Simulation summary

When unstrained SiO2 (P3221) is measured, the highest zone-centre phonon is 1157 cm⁻¹ (1.5 K, infrared reflectivity fit). alpha-quartz SiO$_{2}$ (space group P3$_{2}$21) (+1% biaxial strain in the (0001) plane) was studied in GGA-PBEsol (remark: without LO-TO splitting), where its highest-frequency Γ mode without LO–TO splitting equals 1137 cm-1.